Relaxed structures from a DFT study of Sn on S's site in PbS (Fm-3m)

They can include metastable forms and reference structures, such as a clean host or a free molecule. Learned potentials proposed many of the starting structures, and made any amorphous part.

A periodic cell (Pb27S26Sn, charge +1, net moment 1 μB), relaxed in HSE06:
54
Lattice="8.9129 0 -8.9129 0 8.9129 -8.9129 8.9129 8.9129 0" pbc="T T T"
Pb 8.916 6.002 -14.877
S 8.901 8.942 -14.873
Sn 11.89 11.887 -14.867
Pb 14.849 17.767 -14.861
S 14.892 14.829 -14.844
Pb 5.949 5.948 -11.89
S 8.937 5.941 -11.901
Pb 11.897 5.997 -11.906
S 5.966 8.928 -11.874
Pb 8.915 8.887 -11.909
S 11.908 8.951 -11.871
S 8.975 11.889 -11.937
Pb 17.793 11.882 -11.862
S 11.909 14.833 -11.863
Pb 11.89 17.769 -11.904
Pb 5.994 11.884 -11.843
S 14.906 11.885 -11.85
Pb 11.868 11.872 -11.72
S 8.88 2.972 -8.957
Pb 8.864 11.883 -8.974
Pb 14.89 11.883 -8.959
S 5.939 5.936 -8.902
Pb 8.9 5.95 -8.94
S 11.878 5.906 -8.933
Pb 2.963 6 -8.922
Pb 14.852 5.965 -8.917
S 2.965 8.938 -8.937
Pb 5.93 8.888 -8.926
S 8.909 8.925 -8.931
Pb 11.87 8.855 -8.922
S 14.85 8.919 -8.905
S 5.902 11.883 -8.867
S 11.847 11.881 -8.923
S 8.913 14.841 -8.929
S 8.908 5.905 -5.959
Pb 11.877 6.028 -5.959
Pb 2.975 8.826 -5.958
Pb 8.916 8.856 -5.969
S 11.887 9.051 -5.951
Pb 6.122 11.868 -5.971
S 8.912 11.883 -5.99
Pb 11.885 11.883 -5.954
S 5.954 2.98 -5.907
Pb 8.74 2.981 -5.936
S 2.99 5.806 -5.94
Pb 5.932 5.998 -5.942
S 5.969 8.953 -5.933
S 3.026 2.979 -2.976
S 5.967 5.931 -2.962
Pb 8.923 5.967 -2.982
Pb 5.953 8.905 -2.973
S 8.936 8.923 -2.988
Pb 2.988 2.98 -0.182
Pb 8.904 8.906 -0.023

A periodic cell (Pb27S26Sn, net moment 2 μB), relaxed in HSE06:
54
Lattice="8.9129 0 -8.9129 0 8.9129 -8.9129 8.9129 8.9129 0" pbc="T T T"
Pb 8.928 5.975 -14.863
S 8.889 8.925 -14.857
Sn 11.889 11.885 -14.855
Pb 14.837 17.792 -14.856
S 14.892 14.845 -14.849
S 8.917 5.942 -11.879
Pb 11.888 5.972 -11.907
S 5.953 8.917 -11.876
Pb 8.918 8.909 -11.898
S 11.893 8.927 -11.855
Pb 5.968 11.883 -11.862
S 8.925 11.885 -11.888
S 14.878 11.883 -11.865
Pb 17.812 11.884 -11.874
S 11.894 14.846 -11.852
Pb 14.851 14.861 -11.891
Pb 11.886 17.792 -11.905
Pb 11.895 11.876 -11.765
S 8.9 2.973 -8.929
S 5.95 5.94 -8.913
S 11.886 5.93 -8.937
Pb 14.846 5.945 -8.907
Pb 2.966 5.975 -8.901
Pb 8.91 5.952 -8.92
S 2.972 8.924 -8.94
Pb 5.93 8.908 -8.911
S 8.912 8.918 -8.917
Pb 11.878 8.881 -8.899
S 14.862 8.916 -8.913
S 5.941 11.884 -8.906
Pb 8.887 11.884 -8.941
S 11.869 11.883 -8.912
Pb 14.868 11.884 -8.93
S 8.914 14.852 -8.916
Pb 8.913 17.817 -8.916
Pb 8.795 2.977 -5.959
Pb 11.877 6.001 -5.95
Pb 8.93 8.881 -5.951
S 8.919 11.884 -5.96
Pb 2.973 2.971 -5.945
S 5.944 2.973 -5.92
S 2.981 5.836 -5.936
S 8.893 5.93 -5.943
Pb 5.922 5.972 -5.941
Pb 2.972 8.855 -5.944
S 5.976 8.927 -5.936
S 11.887 9.022 -5.943
Pb 6.064 11.876 -5.934
S 2.998 2.974 -2.972
S 5.954 5.938 -2.963
Pb 8.922 5.945 -2.982
Pb 5.941 8.902 -2.974
S 8.916 8.917 -2.967
Pb 2.956 2.976 -0.123

A periodic cell (Pb27S26Sn, charge -1, net moment 1 μB), relaxed in HSE06:
54
Lattice="8.9129 0 -8.9129 0 8.9129 -8.9129 8.9129 8.9129 0" pbc="T T T"
S 14.902 14.865 -14.856
S 8.889 8.912 -14.841
Pb 8.872 11.888 -14.808
Sn 11.891 11.888 -14.847
S 8.908 5.953 -11.865
S 5.95 8.908 -11.878
Pb 8.907 8.897 -11.906
Pb 14.828 8.925 -11.909
S 8.925 11.89 -11.876
Pb 11.803 11.876 -11.861
Pb 17.791 11.881 -11.873
Pb 14.825 14.834 -11.914
S 11.887 8.911 -11.842
S 14.904 11.884 -11.84
S 11.886 14.869 -11.841
Pb 8.914 0.013 -8.912
S 8.884 2.975 -8.939
Pb 2.958 5.948 -8.904
S 5.963 5.948 -8.92
Pb 8.91 5.927 -8.916
S 11.897 5.946 -8.939
Pb 14.833 5.952 -8.916
S 2.985 8.907 -8.937
Pb 5.918 8.897 -8.919
S 8.922 8.913 -8.902
Pb 11.871 8.907 -8.901
S 14.876 8.91 -8.92
Pb 3.016 11.888 -8.95
S 5.947 11.885 -8.906
Pb 8.918 11.883 -8.91
S 11.861 11.883 -8.853
Pb 14.865 11.881 -8.948
S 8.923 14.862 -8.902
Pb 0.009 5.948 -5.956
Pb 5.904 5.942 -5.952
Pb 11.862 5.968 -5.96
Pb 2.962 8.887 -5.95
Pb 8.925 8.907 -5.955
Pb 14.821 8.904 -5.953
Pb 5.968 11.873 -6.027
S 8.97 11.887 -5.96
S 5.902 2.976 -5.903
S 2.985 5.854 -5.932
S 8.891 5.949 -5.929
S 5.985 8.91 -5.943
S 11.891 9.007 -5.934
Pb 11.876 11.883 -5.95
S 3.017 2.979 -3.017
Pb 5.912 2.969 -2.999
Pb 2.961 5.943 -3.006
S 5.949 5.95 -2.967
Pb 8.91 5.952 -2.991
S 8.91 8.916 -2.95
Pb 11.872 8.905 -3.002

A periodic cell (Pb27S26Sn, charge -2), relaxed in HSE06:
54
Lattice="8.9129 0 -8.9129 0 8.9129 -8.9129 8.9129 8.9129 0" pbc="T T T"
Pb 8.937 8.931 -17.806
Pb 11.888 8.921 -14.855
Sn 11.891 11.884 -14.852
S 14.901 14.874 -14.878
S 8.88 8.896 -14.828
Pb 8.928 11.887 -14.835
S 5.933 8.895 -11.897
Pb 8.919 8.924 -11.896
Pb 14.831 8.928 -11.91
Pb 11.848 11.88 -11.896
S 14.875 11.88 -11.869
Pb 17.818 11.883 -11.882
Pb 8.916 14.841 -11.898
Pb 14.826 14.832 -11.916
S 8.882 5.959 -11.848
S 11.866 8.892 -11.837
S 8.871 11.889 -11.835
S 11.863 14.877 -11.843
S 11.913 5.963 -8.954
S 5.996 11.884 -8.957
S 8.906 2.976 -8.923
Pb 2.975 5.927 -8.892
Pb 8.931 5.929 -8.899
S 5.981 5.954 -8.946
S 3.002 8.893 -8.949
Pb 5.934 8.924 -8.909
S 8.935 8.904 -8.893
Pb 11.892 8.932 -8.888
S 14.896 8.902 -8.944
Pb 2.994 11.886 -8.903
Pb 8.947 11.887 -8.882
S 11.898 11.885 -8.857
Pb 14.858 11.883 -8.924
Pb 5.932 14.841 -8.912
S 8.934 14.872 -8.895
Pb 5.91 5.918 -5.954
Pb 11.876 5.933 -5.952
S 5.991 8.89 -5.964
Pb 14.829 8.929 -5.951
Pb 5.933 11.879 -5.979
Pb 2.973 2.971 -5.944
S 5.893 2.97 -5.942
Pb 0.024 5.925 -5.941
S 2.979 5.873 -5.94
S 8.878 5.966 -5.916
Pb 8.943 8.934 -5.937
S 11.891 8.982 -5.937
S 8.974 11.887 -5.932
S 2.974 2.973 -3.023
Pb 5.902 2.968 -3.013
Pb 2.962 5.92 -3.005
S 5.93 5.954 -2.986
Pb 11.877 8.928 -2.999
S 8.886 8.906 -2.935

A periodic cell (Pb27S26Sn), relaxed in HSE06:
54
Lattice="8.9129 0 -8.9129 0 8.9129 -8.9129 8.9129 8.9129 0" pbc="T T T"
Pb 8.93 5.975 -14.863
S 8.887 8.921 -14.86
Sn 11.887 11.885 -14.855
Pb 14.838 17.792 -14.854
Pb 8.839 11.895 -14.758
S 14.894 14.85 -14.849
S 8.922 5.944 -11.889
S 5.957 8.919 -11.873
Pb 8.915 8.871 -11.899
S 11.895 8.932 -11.855
Pb 14.849 8.927 -11.89
S 8.961 11.887 -11.924
Pb 14.847 14.839 -11.894
S 11.894 14.855 -11.851
Pb 11.888 17.796 -11.904
Pb 8.878 2.97 -11.849
Pb 11.789 11.872 -11.816
S 14.924 11.884 -11.824
S 8.854 2.971 -8.972
Pb 3.065 11.895 -8.987
Pb 14.89 11.883 -8.953
Pb 8.92 0.014 -8.911
S 5.941 5.941 -8.906
Pb 8.917 5.927 -8.914
S 11.881 5.925 -8.939
Pb 2.966 5.971 -8.9
Pb 14.851 5.981 -8.905
S 2.969 8.915 -8.941
Pb 5.929 8.872 -8.916
S 8.908 8.917 -8.92
Pb 11.873 8.886 -8.899
S 14.854 8.914 -8.906
S 5.903 11.884 -8.871
Pb 8.916 11.882 -8.917
S 11.823 11.877 -8.855
S 8.907 14.849 -8.921
Pb 11.876 6 -5.951
Pb 8.931 8.883 -5.956
Pb 6.02 11.869 -6.045
S 8.967 11.88 -6.002
S 5.898 2.979 -5.881
S 2.982 5.822 -5.936
S 8.892 5.924 -5.947
Pb 5.921 5.97 -5.934
Pb 2.976 8.856 -5.941
S 5.974 8.933 -5.935
S 11.884 9.035 -5.945
Pb 11.885 11.883 -5.946
S 3.041 2.981 -3.027
Pb 5.94 2.972 -2.971
S 5.956 5.939 -2.961
Pb 2.982 5.968 -2.994
Pb 8.926 5.983 -2.975
S 8.923 8.918 -2.975

A periodic cell (Pb27S26Sn, charge +1, net moment 3 μB), relaxed in HSE06:
54
Lattice="8.9129 0 -8.9129 0 8.9129 -8.9129 8.9129 8.9129 0" pbc="T T T"
Pb 8.895 5.97 -14.864
S 8.919 8.906 -14.863
Sn 11.889 11.883 -14.853
Pb 14.87 17.797 -14.854
S 14.863 14.864 -14.843
S 8.929 5.942 -11.89
Pb 5.953 5.955 -11.876
Pb 11.89 5.973 -11.87
S 5.955 8.919 -11.874
Pb 8.908 8.906 -11.888
S 11.899 8.916 -11.88
S 8.937 11.885 -11.899
S 14.877 11.888 -11.865
Pb 17.806 11.883 -11.867
S 11.899 14.863 -11.88
Pb 11.887 17.796 -11.873
Pb 5.981 11.886 -11.849
Pb 11.897 11.885 -11.735
Pb 8.875 11.882 -8.953
S 8.9 2.969 -8.928
S 5.94 5.942 -8.901
S 11.881 5.941 -8.911
Pb 2.964 5.97 -8.935
Pb 8.901 5.951 -8.929
S 2.967 8.905 -8.911
Pb 5.94 8.906 -8.92
S 8.911 8.913 -8.918
Pb 11.875 8.881 -8.938
S 14.852 8.915 -8.901
S 5.931 11.885 -8.894
S 11.867 11.879 -8.883
Pb 14.875 11.884 -8.935
S 8.91 14.851 -8.918
Pb 8.767 2.968 -5.96
Pb 2.962 8.746 -5.955
Pb 8.891 8.882 -5.953
S 8.947 11.88 -5.963
S 5.918 2.978 -5.917
S 2.979 5.937 -5.938
S 8.92 5.941 -5.949
Pb 5.96 5.973 -5.939
Pb 11.883 6.108 -5.947
S 5.949 8.916 -5.931
S 11.89 8.918 -5.939
Pb 6.094 11.886 -5.93
Pb 11.885 11.883 -5.945
S 3 2.978 -2.999
S 5.955 5.944 -2.961
Pb 8.911 5.949 -2.974
Pb 5.95 8.904 -2.966
S 8.929 8.915 -2.978
Pb 2.954 2.968 -0.151
Pb 5.943 5.949 -0.005
Pb 8.897 8.898 -0.02

A periodic cell (Pb27S26Sn, charge +4), relaxed in DD-RSH-CAM:
54
Lattice="8.9129 0 -8.9129 0 8.9129 -8.9129 8.9129 8.9129 0" pbc="T T T"
Pb 17.767 17.755 -17.81
Sn 13.117 13.01 -16.109
S 14.695 14.739 -14.993
S 8.886 8.888 -14.855
Pb 8.896 5.957 -14.809
Pb 11.821 8.812 -14.774
Pb 5.958 8.875 -14.824
Pb 8.819 11.815 -14.792
S 8.891 5.915 -11.873
S 5.909 8.898 -11.856
S 11.861 8.89 -11.872
Pb 5.962 11.856 -11.859
S 8.899 11.856 -11.881
Pb 5.95 5.96 -11.812
Pb 11.856 5.953 -11.848
Pb 8.874 8.862 -11.831
Pb 14.857 8.852 -11.815
Pb 11.823 11.813 -11.789
S 14.874 11.845 -11.814
Pb 17.763 11.868 -11.817
Pb 8.873 14.839 -11.83
S 11.853 14.879 -11.813
Pb 11.877 17.757 -11.816
S 11.849 11.815 -9.057
S 8.835 2.926 -8.94
S 5.966 6.034 -8.941
Pb 8.858 5.955 -8.904
S 2.904 8.831 -8.919
Pb 5.949 8.892 -8.901
S 8.871 8.892 -8.9
Pb 11.871 8.868 -8.91
S 14.8 9.031 -8.872
Pb 8.896 11.851 -8.927
Pb 14.825 11.87 -8.877
S 5.897 12.086 -8.871
S 8.969 14.818 -8.901
Pb 11.86 14.841 -8.897
S 12.008 5.819 -8.777
S 9.021 11.855 -5.958
S 6.084 2.904 -5.908
Pb 5.954 5.936 -5.898
S 8.842 5.952 -5.923
S 2.889 6.097 -5.872
S 5.93 8.841 -5.889
Pb 8.861 8.843 -5.914
S 11.857 8.98 -5.937
Pb 11.829 11.825 -5.862
Pb 11.602 6.305 -5.634
Pb 6.318 11.58 -5.592
S 2.983 2.957 -3.076
S 5.918 5.913 -3.027
S 8.887 8.9 -2.967
Pb 2.604 2.645 -0.379
Pb 6.108 6.118 -0.148

A periodic cell (Pb27S26Sn, charge +2), relaxed in DD-RSH-CAM with forces of up to 0.10 eV/Å left:
54
Lattice="8.9129 0 -8.9129 0 8.9129 -8.9129 8.9129 8.9129 0" pbc="T T T"
Sn 12.405 13.474 -15.371
S 14.635 14.643 -14.897
Pb 14.863 17.785 -14.88
Pb 8.927 5.978 -14.808
S 8.966 8.871 -14.834
Pb 11.825 8.976 -14.797
S 8.968 5.928 -11.937
Pb 11.836 5.982 -11.895
S 5.91 8.867 -11.885
Pb 8.917 8.864 -11.891
S 11.866 8.868 -11.947
Pb 6.018 11.807 -11.875
S 14.913 11.831 -11.901
Pb 17.793 11.838 -11.851
S 8.941 11.88 -11.911
Pb 14.849 14.793 -11.852
Pb 3.002 8.933 -11.756
Pb 11.902 11.839 -11.837
Pb 8.773 14.817 -11.744
S 11.991 14.702 -11.62
Pb 2.998 11.711 -9.104
S 11.908 11.757 -9.114
S 8.93 2.917 -8.969
S 2.977 8.796 -8.964
Pb 5.98 8.83 -8.952
Pb 8.908 11.808 -8.986
Pb 5.984 14.807 -8.953
Pb 2.974 5.899 -8.866
S 5.956 5.87 -8.922
Pb 8.886 5.88 -8.902
S 8.915 8.865 -8.878
Pb 11.91 8.873 -8.925
S 14.874 8.857 -8.928
S 5.957 11.819 -8.93
Pb 14.893 11.808 -8.948
S 8.915 14.786 -8.943
S 11.933 5.732 -8.687
S 12.091 9.269 -6.166
S 6.143 2.839 -5.964
Pb 8.864 2.922 -5.961
S 8.649 5.796 -6.043
Pb 8.782 8.931 -5.978
Pb 6.14 11.716 -5.968
S 9.019 11.821 -6.007
Pb 2.962 3.009 -5.923
Pb 5.895 5.898 -5.944
S 5.982 8.788 -5.944
S 2.822 6.256 -5.794
Pb 11.117 6.768 -5.168
S 3.039 2.9 -3.067
S 5.972 5.876 -2.967
Pb 5.963 8.875 -2.942
S 8.867 8.929 -2.925
Pb 8.883 8.875 -0.025

A periodic cell (Pb27S26Sn, charge +1, net moment 1 μB), relaxed in DD-RSH-CAM:
54
Lattice="8.9129 0 -8.9129 0 8.9129 -8.9129 8.9129 8.9129 0" pbc="T T T"
Pb 8.92 6.002 -14.877
S 8.9 8.944 -14.874
Sn 11.89 11.887 -14.867
Pb 14.846 17.767 -14.861
S 14.894 14.827 -14.843
Pb 5.949 5.949 -11.89
S 8.935 5.939 -11.9
Pb 11.898 5.998 -11.908
S 5.967 8.93 -11.873
Pb 8.916 8.887 -11.91
S 11.908 8.955 -11.87
S 8.974 11.889 -11.935
Pb 17.799 11.882 -11.868
S 11.909 14.83 -11.862
Pb 11.89 17.768 -11.908
Pb 5.994 11.884 -11.845
S 14.909 11.885 -11.845
Pb 11.873 11.873 -11.729
S 8.876 2.972 -8.961
Pb 8.865 11.883 -8.972
Pb 14.884 11.883 -8.953
S 5.94 5.934 -8.904
S 11.878 5.903 -8.934
Pb 2.963 6.001 -8.918
Pb 8.901 5.951 -8.94
Pb 14.851 5.965 -8.916
S 2.964 8.94 -8.939
Pb 5.929 8.888 -8.925
S 8.908 8.928 -8.932
Pb 11.87 8.854 -8.92
S 14.852 8.922 -8.906
S 5.903 11.883 -8.869
S 11.844 11.881 -8.916
S 8.912 14.838 -8.929
S 8.906 5.902 -5.96
Pb 11.877 6.047 -5.959
Pb 2.974 8.807 -5.958
Pb 8.918 8.856 -5.969
S 11.887 9.061 -5.952
Pb 6.113 11.869 -5.967
S 8.921 11.883 -5.992
Pb 11.885 11.883 -5.954
S 5.946 2.98 -5.905
Pb 8.749 2.98 -5.94
S 2.99 5.796 -5.939
Pb 5.93 5.999 -5.942
S 5.97 8.956 -5.932
S 3.028 2.979 -2.982
S 5.967 5.929 -2.961
Pb 8.924 5.968 -2.983
Pb 5.952 8.904 -2.974
S 8.935 8.926 -2.987
Pb 2.984 2.979 -0.173
Pb 8.904 8.904 -0.023

A periodic cell (Pb27S26Sn, net moment 2 μB), relaxed in DD-RSH-CAM:
54
Lattice="8.9129 0 -8.9129 0 8.9129 -8.9129 8.9129 8.9129 0" pbc="T T T"
Pb 8.928 5.975 -14.863
S 8.89 8.927 -14.858
Sn 11.889 11.885 -14.854
Pb 14.837 17.792 -14.856
S 14.891 14.844 -14.849
S 8.916 5.941 -11.878
Pb 11.888 5.973 -11.905
S 5.953 8.917 -11.876
Pb 8.918 8.909 -11.898
S 11.893 8.929 -11.855
Pb 5.968 11.883 -11.862
S 8.925 11.885 -11.888
S 14.878 11.883 -11.865
Pb 17.813 11.884 -11.875
S 11.894 14.844 -11.852
Pb 14.851 14.861 -11.891
Pb 11.886 17.792 -11.905
Pb 11.896 11.877 -11.767
S 8.9 2.973 -8.929
S 5.951 5.939 -8.913
S 11.886 5.928 -8.936
Pb 14.846 5.945 -8.907
Pb 2.967 5.975 -8.902
Pb 8.91 5.952 -8.92
S 2.972 8.926 -8.939
Pb 5.93 8.908 -8.912
S 8.912 8.919 -8.917
Pb 11.878 8.881 -8.901
S 14.863 8.916 -8.914
S 5.94 11.884 -8.905
Pb 8.886 11.884 -8.942
S 11.868 11.883 -8.908
Pb 14.867 11.884 -8.929
S 8.914 14.851 -8.916
Pb 8.913 17.817 -8.916
Pb 8.798 2.977 -5.96
Pb 11.877 6.013 -5.95
Pb 8.929 8.881 -5.951
S 8.923 11.884 -5.961
Pb 2.973 2.971 -5.945
S 5.939 2.973 -5.919
S 2.981 5.835 -5.936
S 8.893 5.929 -5.943
Pb 5.923 5.972 -5.941
Pb 2.973 8.843 -5.944
S 5.975 8.928 -5.936
S 11.887 9.023 -5.943
Pb 6.061 11.876 -5.933
S 2.999 2.974 -2.976
S 5.954 5.938 -2.963
Pb 8.922 5.945 -2.981
Pb 5.942 8.903 -2.974
S 8.916 8.917 -2.967
Pb 2.955 2.976 -0.12

A periodic cell (Pb27S26Sn, charge -1, net moment 1 μB), relaxed in DD-RSH-CAM:
54
Lattice="8.9129 0 -8.9129 0 8.9129 -8.9129 8.9129 8.9129 0" pbc="T T T"
S 14.902 14.864 -14.856
S 8.889 8.912 -14.841
Sn 11.892 11.888 -14.847
S 8.907 5.953 -11.863
S 5.95 8.908 -11.879
Pb 8.906 8.898 -11.906
Pb 14.828 8.925 -11.909
S 8.925 11.89 -11.876
Pb 11.807 11.876 -11.854
Pb 17.792 11.882 -11.872
Pb 14.825 14.835 -11.914
S 11.886 8.912 -11.841
S 14.904 11.884 -11.84
S 11.885 14.868 -11.841
Pb 8.914 0.012 -8.912
S 8.884 2.975 -8.94
S 5.964 5.948 -8.922
Pb 8.91 5.928 -8.916
S 11.897 5.944 -8.939
Pb 2.959 5.95 -8.904
Pb 14.834 5.952 -8.917
S 2.985 8.908 -8.938
Pb 5.918 8.898 -8.92
S 8.923 8.914 -8.902
Pb 11.872 8.904 -8.902
S 14.877 8.91 -8.921
S 5.946 11.885 -8.907
Pb 8.914 11.883 -8.913
S 11.86 11.883 -8.851
Pb 14.865 11.881 -8.947
S 8.923 14.861 -8.902
Pb 5.905 5.944 -5.953
Pb 0.009 5.95 -5.955
Pb 11.862 5.98 -5.96
Pb 8.924 8.905 -5.954
Pb 14.822 8.902 -5.954
Pb 5.974 11.874 -6.023
S 8.973 11.887 -5.962
S 5.897 2.976 -5.901
Pb 8.867 2.975 -5.899
S 2.985 5.855 -5.932
S 8.89 5.947 -5.929
Pb 2.962 8.876 -5.95
S 5.986 8.911 -5.943
S 11.891 9.005 -5.934
Pb 11.876 11.883 -5.949
S 3.019 2.979 -3.02
Pb 5.917 2.969 -2.995
Pb 2.96 5.945 -3.005
S 5.949 5.949 -2.967
Pb 8.91 5.952 -2.99
Pb 11.871 8.903 -3.001
S 8.908 8.916 -2.949
Pb 3.012 2.974 -0.043

A periodic cell (Pb27S26Sn, charge -2), relaxed in DD-RSH-CAM:
54
Lattice="8.9129 0 -8.9129 0 8.9129 -8.9129 8.9129 8.9129 0" pbc="T T T"
Pb 8.938 8.932 -17.804
Pb 11.889 8.918 -14.853
Sn 11.892 11.884 -14.851
S 14.903 14.875 -14.88
S 8.879 8.896 -14.826
Pb 8.922 11.887 -14.832
S 5.932 8.894 -11.899
Pb 8.917 8.923 -11.894
Pb 14.83 8.928 -11.911
Pb 11.845 11.88 -11.89
S 14.874 11.88 -11.869
Pb 17.813 11.884 -11.878
Pb 14.824 14.832 -11.917
S 8.88 5.958 -11.846
S 11.864 8.892 -11.835
S 8.869 11.889 -11.834
S 11.861 14.877 -11.841
S 11.915 5.963 -8.957
S 5.997 11.884 -8.96
S 8.907 2.977 -8.924
Pb 2.977 5.929 -8.894
Pb 8.932 5.929 -8.898
S 5.983 5.954 -8.948
S 3.004 8.894 -8.95
Pb 5.937 8.922 -8.911
S 8.937 8.904 -8.892
Pb 11.893 8.929 -8.888
S 14.897 8.902 -8.945
Pb 2.996 11.887 -8.909
Pb 8.945 11.886 -8.882
S 11.899 11.884 -8.86
Pb 14.864 11.883 -8.928
Pb 5.933 14.843 -8.914
S 8.935 14.873 -8.894
Pb 5.911 5.92 -5.956
Pb 11.874 5.936 -5.953
S 5.994 8.889 -5.965
Pb 14.83 8.926 -5.952
Pb 5.939 11.879 -5.982
Pb 2.973 2.971 -5.944
S 5.896 2.969 -5.942
Pb 0.023 5.928 -5.94
S 2.978 5.88 -5.941
S 8.875 5.966 -5.914
Pb 8.943 8.932 -5.936
S 11.892 8.975 -5.937
S 8.971 11.888 -5.931
S 2.974 2.973 -3.02
Pb 5.904 2.967 -3.012
Pb 2.959 5.923 -3.004
Pb 8.914 5.931 -2.983
S 5.929 5.955 -2.988
Pb 11.877 8.925 -2.999
S 8.884 8.907 -2.932

A periodic cell (Pb27S26Sn), relaxed in DD-RSH-CAM:
54
Lattice="8.9129 0 -8.9129 0 8.9129 -8.9129 8.9129 8.9129 0" pbc="T T T"
Pb 8.93 5.975 -14.863
S 8.886 8.921 -14.861
Sn 11.887 11.885 -14.855
Pb 14.838 17.792 -14.854
Pb 8.84 11.894 -14.767
S 14.895 14.85 -14.848
Pb 8.882 2.97 -11.853
S 8.921 5.943 -11.888
S 5.957 8.92 -11.873
Pb 8.916 8.875 -11.899
S 11.895 8.933 -11.855
Pb 14.85 8.925 -11.89
Pb 5.945 11.885 -11.881
S 8.961 11.887 -11.924
Pb 14.849 14.842 -11.893
S 11.895 14.854 -11.851
Pb 11.888 17.795 -11.904
Pb 11.799 11.874 -11.815
S 14.925 11.884 -11.822
S 8.852 2.972 -8.974
Pb 8.918 0.012 -8.912
S 5.942 5.94 -8.907
Pb 8.917 5.929 -8.914
S 11.881 5.923 -8.939
Pb 2.966 5.971 -8.9
Pb 14.85 5.977 -8.905
S 2.968 8.916 -8.942
Pb 5.929 8.875 -8.915
S 8.907 8.918 -8.92
Pb 11.873 8.884 -8.9
S 14.855 8.915 -8.907
S 5.903 11.884 -8.871
Pb 8.911 11.882 -8.92
Pb 14.886 11.883 -8.948
S 8.907 14.848 -8.921
S 11.822 11.876 -8.848
Pb 8.93 8.882 -5.956
Pb 6.02 11.871 -6.035
S 8.976 11.88 -6.003
S 5.889 2.979 -5.88
S 2.983 5.819 -5.936
S 8.892 5.922 -5.948
Pb 5.923 5.971 -5.934
Pb 11.877 6.009 -5.95
Pb 2.975 8.847 -5.942
S 5.974 8.934 -5.934
S 11.884 9.037 -5.945
Pb 11.885 11.883 -5.945
S 3.042 2.981 -3.034
S 5.956 5.938 -2.961
Pb 2.982 5.97 -2.992
Pb 8.926 5.98 -2.975
S 8.922 8.919 -2.974
Pb 3.055 2.98 -0.075

A periodic cell (Pb27S26Sn, charge +1, net moment 1 μB), relaxed in DD-RSH-CAM:
54
Lattice="8.9129 0 -8.9129 0 8.9129 -8.9129 8.9129 8.9129 0" pbc="T T T"
Pb 8.896 5.966 -14.863
S 8.924 8.906 -14.861
Sn 11.889 11.883 -14.855
Pb 14.868 17.798 -14.856
S 14.858 14.863 -14.842
Pb 8.896 2.971 -11.864
S 8.93 5.935 -11.894
Pb 5.957 5.957 -11.87
Pb 11.889 5.973 -11.873
S 5.955 8.921 -11.877
Pb 8.909 8.893 -11.882
S 11.898 8.917 -11.883
Pb 5.971 11.887 -11.853
S 8.94 11.885 -11.908
S 14.879 11.888 -11.867
S 11.899 14.862 -11.882
Pb 11.886 17.799 -11.878
Pb 11.906 11.883 -11.732
Pb 5.968 2.971 -8.935
S 8.903 2.97 -8.929
S 5.933 5.936 -8.898
S 11.88 5.941 -8.905
Pb 8.893 5.951 -8.934
Pb 14.861 5.959 -8.92
S 2.968 8.904 -8.905
Pb 5.948 8.896 -8.922
S 8.915 8.912 -8.916
Pb 11.874 8.884 -8.94
S 14.845 8.921 -8.898
S 5.92 11.885 -8.889
Pb 8.878 11.879 -8.945
S 11.873 11.879 -8.874
S 8.916 14.851 -8.916
Pb 11.879 14.878 -8.934
Pb 8.764 2.968 -5.973
Pb 8.892 8.884 -5.956
S 8.956 11.879 -5.955
Pb 2.972 2.97 -5.943
S 5.909 2.978 -5.92
S 2.978 5.938 -5.942
S 8.925 5.941 -5.948
Pb 5.96 5.973 -5.94
Pb 11.884 6.103 -5.944
Pb 2.963 8.751 -5.95
S 5.944 8.918 -5.93
S 11.889 8.918 -5.945
Pb 6.099 11.887 -5.924
S 2.994 2.979 -3.006
S 5.954 5.943 -2.964
Pb 8.91 5.96 -2.971
Pb 5.951 8.902 -2.961
S 8.929 8.922 -2.983
Pb 2.944 2.968 -0.156
Pb 8.888 8.901 -0.024
